Computed values

[PBE] Si5C4Ge (P1): cell volume per atom = 12.6 Å3/atom
[revTPSS] alpha-PtO2 (P-3m1), sheet, 1 layer: conduction band minimum below the vacuum level = 5.18 eV
[MACE-MPA-0 (machine-learned potential)] PbSnSe2 (R-3m), neutral interstitial lithium, 28-atom cell, chemical potentials of the pure elements: defect formation energy = -0.71 eV
[optB86b-vdW] Zn2C (P42/mnm), (001) facet, 6.6-Å-thick slab: vacuum work function = 5.13 eV
[r2SCAN] Na3BiO4 (P2/c), Sn substituting for Bi, 1 in 4: a = 5.793 angstrom, cell length b = 6.693 angstrom, unit-cell edge length c = 5.631 angstrom, mean distance between the dopant and its 6 nearest neighbours = 2.093 angstrom, volumetric strain based on volume per atom = -0.678 %
[PW91] KZnLaH6 (P3m1), neutral lanthanum vacancy defect, 54-atom cell, chemical potentials of the pure elements (remark: doubtful: it includes the strain energy of another functional's geometry): defect formation energy = 6.06 eV
[PBEsol+D3] InGaS2 (P-3m1), two-dimensional (2D) nanosheet, thickness of 3 layers: conduction-band effective mass = 0.19 m₀
[PBE] PdAu (P4/nmm), (100) surface, 4.3 Å film: density of states within about 0.2 eV of the Fermi energy = 1.081 states/eV per atom
[PBEsol] InGaPAs (R3m), cadmium-on-gallium substitution, 1/7 substitution: ΔE_sub = 0.63 eV
[PBEsol+SOC] NaCu2 (Fd-3m), lead-on-sodium substitution, 1/8 substitution: density of states within about 0.4 eV of the Fermi energy = 0.313 states/eV per atom
[PBEsol] Li2Si (R-3m), neutral Si-on-Li antisite (11-fold site), 24-atom cell: density of states within about 0.4 eV of the Fermi energy = 0.256 states/eV per atom
[PBEsol] BiCuSeO (P4/nmm), (100) facet, 7.8-Å-thick slab: E_vac − E_VBM = 4.24 eV
[PBE+D3(BJ)] InGa3S4 (P3m1), chlorine-on-sulfur substitution (site 1 of 4), dopant: Cl, 6.25%: a = 3.672 angstrom, unit-cell edge length c = 15.55 angstrom, mean distance between the dopant and its 3 nearest neighbours = 2.598 angstrom, volumetric strain based on volume per atom = 0.602 %
[PBEsol] cubic AlSb, (110) facet, 8.7-Å-thick slab: conduction band minimum below the vacuum level = 4.24 eV; vs expt.: electron affinity = 3.6 eV ((110) face, photoelectric threshold minus the band gap)
[PBEsol] Pb2TeSe (Pmc21), (110) facet, 16.1-Å-thick slab (remark: doubtful): E_surf = 0.15 J/m^2
[r2SCAN] Cu2HfP2 (P-3m1), (0001) facet, 12.1-Å-thick slab: computed band gap = 0.00 eV
[PBE] GeSiN2O, film with its surfaces parallel to the (100) planes, ≈10-Å-thick layer with the outermost N substituted by Sb, indices in the ordered crystal's lattice basis: E_vac − E_VBM = 4.50 eV
[LDA] ilmenite CdSnO3 (R-3): E_form = -1.77 eV atom⁻¹
[PBE] InAgTe2 (P-421m), (100) facet, 7.3-Å-thick slab: computed direct band gap = 0.974 eV; vs expt.: bulk InAgTe2 (I-42d): smallest direct gap = 1.12 eV (300 K, absorption)
[PET-OMat-S (machine-learned potential)] MoSi2C3 (P3m1), neutral silicon vacancy defect (site 4 of 4), 48-atom cell, chemical potentials of the pure elements: defect formation energy = 5.23 eV
[PBEsol] TaNbAl6 (C2/m): E_form = -0.37 eV atom⁻¹
[SevenNet-0 (machine-learned potential)] smithsonite (ZnCO3), neutral zinc vacancy defect, 40-atom cell, chemical potentials of the pure elements: defect formation energy = 5.06 eV
[WC] HfO2 (P42/nmc), neutral Hf vacancy, under +3% of biaxial strain in the (001) plane, 24-atom cell, O-rich (remark: doubtful: it includes the strain energy of another functional's geometry): defect formation energy = 5.14 eV
[HSE06@PBE] GaAlO3 (R-3), (10-11) facet, 12.1-Å-thick slab: E_vac − E_VBM = 8.43 eV